First-principles data

formula; space group; system; method; remark; result; expt.
In2NP; P3m1, No. 156; +0.75% isotropic strain within the (0001) plane; DFT (LDA); -; "strain energy Es 1.026 meV/atom; half-trace of the in-plane stress tensor (compression negative) 1.086 GPa"; -
Ag2HgGeSe3Te; Cm, No. 8; -; DFT-r2SCAN; -; "lattice constant a 8.622 angstrom; lattice parameter b 8.448 angstrom; lattice constant c 7.423 angstrom; mass per unit volume 6.361 g/cm³; mean nearest-neighbor separation 2.520 angstrom; angle β between the conventional lattice vectors a and c 124.5 degrees"; -
GaSBr; C2/m, No. 12; -; r2SCAN+rVV10; -; formation energy per atom -1.00 eV/atom; -
zinc silicon arsenide; R3m, No. 160; -1% isotropic strain within the (11-20) plane; PET-MAD-S 1.6 (machine-learned potential); -; "strain energy Es 1.843 meV/atom; half-trace of the in-plane stress tensor (compression negative) -1.373 GPa"; -
Pt-Au compound PtAu; Pmmn, No. 59; -; DFT-PBEsol; -; bulk resistivity at room temperature 8.8 micro-ohm cm; Au0.5Pt0.5 (alloy): resistivity 43.5 μΩ cm (quenched single-phase solid solution, approximate maximum near 50% Au)
Al-Mo compound AlMo7; P4/mmm, No. 123; -; EAM (force field); -; lowest optical phonon frequency at Γ (imaginary shown as negative) 142.9 cm⁻¹; -
Pt2Si; I4/mmm; -; BLYP; -; lowest optical phonon frequency at Γ (imaginary shown as negative) 100.2 cm⁻¹; -
ReB2-type RuB2; P63/mmc; -; DFT (LDA); -; average volume per atom 8.6 Å³/atom; RuB2 (Pmmn): volume 8.97 Å³/atom (diffraction)
Pr2Mn4Si3Ge; Amm2, No. 38; -; MACE-MPA-0 (machine-learned potential); -; "modulus of rigidity (Hill average) 61.62 GPa; modulus of elasticity (Hill average) 150.6 GPa; maximum phonon frequency at Γ (simulation cell) 314.7 cm⁻¹; energy of mixing ΔE_mix (reference states: PrMn2Si2 and PrMn2Ge2, both in space group I4/mmm) 2.731 meV/atom; Hill-averaged Poisson ratio 0.222; polycrystalline longitudinal sound velocity 5.221 km s⁻¹"; -
Ta4NbVN6 (tantalum niobium vanadium nitride); P-6, No. 174; -; DFT-PBEsol; doubtful; "300 K lattice-scattering resistivity in the basal plane 28.31 micro-ohm cm; phonon-limited resistivity along the c axis at room temperature 23.83 micro-ohm cm; electron-phonon coupling constant λ 0.111; electron MFP at room temperature 20.20 nm"; -
Ca2PtAuP2 (calcium platinum gold phosphide); P-6m2, No. 187; +4.5% isotropic strain within the (001) plane; LAK; -; DOS near EF (about ±0.2 eV) 0.208 states/eV per atom; -
wurtzite SiGe; P63mc; at 2 GPa; rSCAN; -; average volume per atom 20.9 Å³/atom; -
Y-Ti-Al compound YTiAl; P4/nmm, No. 129; -; HSE12s+SOC; -; average volume per atom 22.7 Å³/atom; -
Cd-Zn-In compound Cd3ZnIn2; P4/mmm, No. 123; -; PET-OMat-S (machine-learned potential); doubtful: it relaxed to a cell whose proportions differ from the given one's by over 8%; formation energy per atom 0.05 eV/atom; -
Ta2Nb4AsP5; Cm; -; DFT-r2SCAN; -; average distance between Nb and its 6 nearest neighbours 2.560 angstrom; -
SrLaAg2P2 (strontium lanthanum silver phosphide); P-3m1, No. 164; -; optPBE-vdW; -; average volume per atom 23.4 Å³/atom; -
Cs2SbO3F; I4mm; -; DFT-r2SCAN; without LO-TO splitting; maximum zone-center phonon frequency (no LO-TO splitting) 714 cm⁻¹; -
GaAl3P2As2; R3m, No. 160; -; DFT-r2SCAN; -; formation energy per atom -0.63 eV/atom; -
YTeF; P-6m2, No. 187; -; PET-MAD-S 1.6 (machine-learned potential); -; formation energy per atom -2.88 eV/atom; -
InAlN2 (indium aluminum nitride); P3m1, No. 156; -; PET-OMAD-S (machine-learned potential); -; "modulus of rigidity (Hill average) 70.64 GPa; modulus of elasticity (Hill average) 184.6 GPa; second-order elastic constant C11 252.6 GPa; second-order elastic constant C12 115.1 GPa; second-order elastic constant C13 94.34 GPa; second-order elastic constant C33 325.2 GPa"; -
alpha-selenium dioxide; -; -3% isotropic strain within the (001) plane; AK13; -; computed electronic band gap 4.08 eV; -
V2Se3 (vanadium selenide); R-3c, No. 167; -; PBEsol+U; "not the ground state; doubtful"; computed electronic band gap 0.00 eV; -
La-Ir-Cu-Zn compound LaIrCuZn; R3m, No. 160; -; MACE-MPA-0 (machine-learned potential); -; lowest optical phonon frequency at Γ (imaginary shown as negative) 63.83 cm⁻¹; -
MgZnO2 (magnesium zinc oxide); R3m, No. 160; +1.2% isotropic strain within the (10-10) plane; DFT-r2SCAN; -; computed electronic band gap 2.13 eV; Mg0.5Zn0.5O (alloy): band gap 4.5 eV (film, metastable solid solution)
Au2HgSiSSe3; Cm; on the lattice of Ag2HgSiSSe3; DFT-HSE06; without LO-TO splitting; maximum zone-center phonon frequency (no LO-TO splitting) 484 cm⁻¹; -
Zr2CoSi2 (zirconium cobalt silicide); C2/m, No. 12; +0.8% axial strain in the [010] direction; DFT-r2SCAN; -; "lattice constant a 9.888 angstrom; lattice parameter b 3.901 angstrom; lattice constant c 9.422 angstrom; mass per unit volume 6.198 g/cm³; mean nearest-neighbor separation 2.467 angstrom; min. Co–1NN distance 2.262 angstrom"; -
Zn2SeTe; P3m1; -; GAM; -; lowest optical phonon frequency at Γ (imaginary shown as negative) 33.46 cm⁻¹; -
Y3PtNi2; P4/mmm; -; DFT-r2SCAN; without LO-TO splitting; maximum zone-center phonon frequency (no LO-TO splitting) 189 cm⁻¹; -
Pt-Rh-Al compound Pt2RhAl; P4/mmm, No. 123; -; DFT-HSE06; -; average volume per atom 14.2 Å³/atom; -
SiSnGe2O8; Imm2, No. 44; -; DFT-HSE06; -; computed electronic band gap 3.87 eV; -
YAg; Cmcm; -; DFT-r2SCAN; -; "DOS near EF (about ±0.2 eV) 0.834 states/eV per atom; mean Fermi velocity ⟨vF⟩ 3.328 10⁵ m/s; orientationally averaged unscreened plasma frequency 3.656 eV; orientation-averaged ρλ product 14.48 10⁻¹⁶ Ω m²"; -
Hf-Zr compound HfZr2; P-6m2, No. 187; -; AM05; -; "ρλ figure of merit for basal-plane transport 11.56 10⁻¹⁶ Ω m²; bulk resistivity × MFP, c direction 13.65 10⁻¹⁶ Ω m²"; -